{"compound": "titanium(III) nitride", "method": "DFT-PBEsol", "remark": "without LO-TO splitting", "highest-frequency Γ mode without LO–TO splitting [1/cm]": 536}
{"compound": "PtSe2", "space_group": "P-3m1", "method": "HSE06+D3", "remark": "without LO-TO splitting", "highest-frequency Γ mode without LO–TO splitting [1/cm]": 241}
{"compound": "spinel zinc thiochromite", "space_group": "Fd3̄m", "method": "r2SCAN, harmonic", "remark": "without LO-TO splitting", "highest-frequency Γ mode without LO–TO splitting [1/cm]": 386}
{"compound": "rock-salt NbC", "space_group": "Fm-3m", "method": "hybrid DFT (HSE06)", "remark": "without LO-TO splitting", "highest-frequency Γ mode without LO–TO splitting [1/cm]": 547, "expt.": "zone-centre TO phonon = 17 THz (zone-centre optical mode, TO and LO not distinguished)"}
{"compound": "RbCoF3", "space_group": "Pm-3m", "method": "vdW-DF2", "remark": "without LO-TO splitting", "highest-frequency Γ mode without LO–TO splitting [1/cm]": 339, "expt.": "highest zone-centre phonon = 372.6 cm⁻¹ (infrared reflectivity fit)"}
{"compound": "Ta₄AlC₃ MAX phase", "method": "PBE+D3", "remark": "without LO-TO splitting", "highest-frequency Γ mode without LO–TO splitting [1/cm]": 691, "expt.": "highest zone-centre phonon = 685 cm⁻¹ (α, highest Raman-active mode, E1g, Raman spectroscopy)"}
{"compound": "hcp Mg", "space_group": "P63/mmc", "method": "rev-vdW-DF2", "remark": "without LO-TO splitting", "highest-frequency Γ mode without LO–TO splitting [1/cm]": 243, "expt.": "highest zone-centre phonon = 7.23 THz (hcp, 290 K, Γ3+ mode, from force-constant fit to measured phonon data)"}
{"compound": "pyrochlore neodymium zirconium oxide", "method": "BLYP", "remark": "without LO-TO splitting", "highest-frequency Γ mode without LO–TO splitting [1/cm]": 713}
{"compound": "cubic SrF2", "space_group": "Fm-3m", "method": "revPBE+D3", "remark": "without LO-TO splitting", "highest-frequency Γ mode without LO–TO splitting [1/cm]": 274, "expt.": "highest zone-centre phonon = 383 cm⁻¹ (fluorite, 300 K)"}
{"compound": "cassiterite (tin(IV) oxide)", "method": "revPBE+D3", "remark": "without LO-TO splitting", "highest-frequency Γ mode without LO–TO splitting [1/cm]": 732, "expt.": "highest zone-centre phonon = 779.5 cm⁻¹ (rutile, powder, 80 K, Raman spectroscopy)"}
{"compound": "rock-salt nickelous oxide", "method": "PET-OMat, harmonic, on a structure that the potential relaxed and DFT didn't", "remark": "without LO-TO splitting", "highest-frequency Γ mode without LO–TO splitting [1/cm]": 329, "expt.": "highest zone-centre phonon = 399 cm⁻¹ (at room temperature, by infrared reflectivity, on a single crystal)"}
{"compound": "caesium silver bismuth bromide", "space_group": "Fm3̄m", "method": "r2SCAN+rVV10, harmonic", "remark": "without LO-TO splitting", "highest-frequency Γ mode without LO–TO splitting [1/cm]": 182, "expt.": "highest zone-centre phonon = 177 cm⁻¹ (by Raman spectroscopy, on a single crystal)"}
{"compound": "Sc3CrO6", "space_group": "R-3", "method": "PET-OMat, harmonic, on a structure that the potential relaxed and DFT didn't", "remark": "without LO-TO splitting", "highest-frequency Γ mode without LO–TO splitting [1/cm]": 665}
{"compound": "yttrium aluminum garnet (Y₃Al₅O₁₂)", "method": "SCAN", "remark": "without LO-TO splitting", "highest-frequency Γ mode without LO–TO splitting [1/cm]": 875, "expt.": "highest zone-centre phonon = 857 cm⁻¹ (garnet, powder, 300 K, Raman spectroscopy)"}
{"compound": "hcp zinc metal", "method": "r2SCANh", "remark": "without LO-TO splitting", "highest-frequency Γ mode without LO–TO splitting [1/cm]": 132, "expt.": "highest zone-centre phonon = 4.57 THz (hcp, 80 K, Γ3+ mode)"}
{"compound": "cubic BaF2", "space_group": "Fm-3m", "method": "vdW-DF3-opt2", "remark": "without LO-TO splitting", "highest-frequency Γ mode without LO–TO splitting [1/cm]": 245, "expt.": "highest zone-centre phonon = 240.9 cm⁻¹ (fluorite, single crystal, 300 K, Raman spectroscopy)"}
{"compound": "rock-salt SrO", "space_group": "Fm-3m", "method": "r2SCAN+D3", "remark": "without LO-TO splitting", "highest-frequency Γ mode without LO–TO splitting [1/cm]": 221, "expt.": "highest zone-centre phonon = 227 cm⁻¹ (infrared dielectric response)"}
{"compound": "CsCl-type thallium monochloride", "method": "r2SCAN+rVV10", "remark": "without LO-TO splitting", "highest-frequency Γ mode without LO–TO splitting [1/cm]": 61, "expt.": "zone-centre TO phonon = 64 cm⁻¹ (far-infrared spectroscopy)"}
{"compound": "chalcopyrite AgGaS2", "space_group": "I-42d", "method": "BLYP", "remark": "without LO-TO splitting", "highest-frequency Γ mode without LO–TO splitting [1/cm]": 308, "expt.": "highest zone-centre phonon = 368 cm⁻¹ (a transverse E mode)"}
{"compound": "ZnTe", "space_group": "F-43m", "method": "HSEsol", "remark": "without LO-TO splitting", "highest-frequency Γ mode without LO–TO splitting [1/cm]": 183, "expt.": "highest zone-centre phonon = 177 cm⁻¹ (zinc blende, single crystal, 300 K, off-resonance Raman)"}
{"compound": "EuF2", "space_group": "Fm-3m", "method": "PET-OMat, harmonic, on a structure that the potential relaxed and DFT didn't", "remark": "without LO-TO splitting", "highest-frequency Γ mode without LO–TO splitting [1/cm]": 263}
{"compound": "normal spinel magnesium aluminium oxide", "method": "rVV10", "remark": "without LO-TO splitting", "highest-frequency Γ mode without LO–TO splitting [1/cm]": 733, "expt.": "highest zone-centre phonon = 768 cm⁻¹ (cubic spinel, single crystal, confocal Raman)"}
{"compound": "rutile magnesium difluoride", "method": "PBEsol, harmonic, on the crystal relaxed again in that", "remark": "without LO-TO splitting", "highest-frequency Γ mode without LO–TO splitting [1/cm]": 500, "expt.": "highest zone-centre phonon = 511.2 cm⁻¹ (rutile, single crystal, 300 K, Raman spectroscopy)"}
{"compound": "rock-salt PbTe", "space_group": "Fm-3m", "method": "DFT (r2SCAN)", "remark": "too near zero to be told from an imaginary frequency; without LO-TO splitting", "highest-frequency Γ mode without LO–TO splitting [1/cm]": 18, "expt.": "highest zone-centre phonon = 25.81 cm⁻¹ (rocksalt, single crystal, 100 K, inelastic neutron scattering)"}